Compound, Space group, System, Functional, Remark, Result, lab value
RaMnSeO₆, "P312, no. 149", at 6 GPa, MS0, -, maximum site-projected spin moment 2.658 Bohr magnetons, -
NaMnBi, "P4/nmm, no. 129", -, TPSSh, -, maximum site-projected spin moment 4.222 Bohr magnetons, "ordered moment = 4.5 μB (powder, for Mn, 16 K, neutron diffraction)"
BaMn2NP, Cmcm, at 10 GPa, HSE06, not the ground state; doubtful: the result may owe much to the strain of another method's geometry, maximum site-projected spin moment 3.073 Bohr magnetons, -
murdochite-type Mg₆MnO₈, -, +0.5% uniaxial strain along [001], PBEsol+SOC, -, maximum site-projected spin moment 2.748 Bohr magnetons; largest absolute orbital contribution to an atom's magnetic moment 0.017 Bohr magnetons, -
SrBiFeSnO₆, "R3, no. 146", -, LDA+U, not the ground state, maximum site-projected spin moment 4.101 Bohr magnetons, -
K2NaUBr6, Fm-3m, -, PBEsol, -, maximum site-projected spin moment 2.685 Bohr magnetons, -
A-type Pu₂O₃, -, "+3.6% uniaxial strain along [11-20], other dimensions held", SOGGA11, -, maximum site-projected spin moment 4.947 Bohr magnetons, "unstrained Pu2O3 (β, hexagonal La2O3 type, P-3m1): ordered moment = 0.85 μB (for Pu)"
ErOF, Cmme, -, WC, -, maximum site-projected spin moment 2.895 Bohr magnetons, -
MnZnF4, Pnc2, -, PBEsol, not the ground state, maximum site-projected spin moment 4.315 Bohr magnetons, -
Ca₂V₂O₆F, "P1, no. 1", -, r2SCAN, -, maximum site-projected spin moment 0.930 Bohr magnetons, -
Ag3NpO4, Fmmm, -, HSE06, -, maximum site-projected spin moment 1.750 Bohr magnetons, -
Pb₂FeTaO₆, "Pmm2, no. 25", -, HSEsol, not the ground state, maximum site-projected spin moment 4.214 Bohr magnetons, "Pb2FeTaO6 (alloy, R3m): ordered moment = 3.08 μB (for Fe, 10 K, neutron powder diffraction)"
ScVO₃, "Pnma, no. 62", -0.5% uniaxial strain along [010], Hartree-Fock, -, maximum site-projected spin moment 1.712 Bohr magnetons, -
CsVSe₂, "C2/c, no. 15", spins alternating (110) planes, r2SCAN, -, maximum site-projected spin moment 1.186 Bohr magnetons, -
VSe, "P6₃/mmc, no. 194", +2.4% biaxial strain in the (10-10) plane, HISS, not the ground state, maximum site-projected spin moment 2.759 Bohr magnetons, -
α-MnSO₄, -, -3.6% biaxial strain in the (001) plane, PBEsol, -, maximum site-projected spin moment 4.073 Bohr magnetons; total energy per atom referenced to zero strain 13.17 meV/atom; mean in-plane stress σ_∥ (positive = tensile) -4.942 GPa, "unstrained MnSO4 (orthorhombic, Cmcm): ordered moment = 4.8 μB (for Mn, 4.2 K)"
BaMn₂F₆, "P3̄1m, no. 162", -, PBEsol+U, -, maximum site-projected spin moment 4.675 Bohr magnetons, -
Sr₂FeAsO₆, "I4/m, no. 87", spins alternating (001) planes, PBEsol, -, maximum site-projected spin moment 3.797 Bohr magnetons; median photon energy of the optical transitions 3.421 eV; energy relative to the ferromagnetically initialized state -144.8 meV per Fe atom, -
MnPd₅Bi, "P4/mmm, no. 123", spins up-up-down, optB86b-vdW, -, maximum site-projected spin moment 3.935 Bohr magnetons, -
NaMnAsO₄, "I4̄, no. 82", -, HSE06, -, maximum site-projected spin moment 4.531 Bohr magnetons, -
NiGeO₃, "R32, no. 155", R32 order with 88% unlike pairs, N12, not the ground state, maximum site-projected spin moment 1.505 Bohr magnetons, -
Gd₂MoO₆, "I4̄2m, no. 121", -, HSE06, -, maximum site-projected spin moment 6.845 Bohr magnetons, -
SrFeVF7, C2, -, PBE+U, -, maximum site-projected spin moment 3.780 Bohr magnetons, -
LiCrS₂, "C2/m, no. 12", -, mBJ, -, maximum site-projected spin moment 2.702 Bohr magnetons, "LiCrS2 (P-3m1): ordered moment = 2.26 μB (for Cr, powder neutron diffraction)"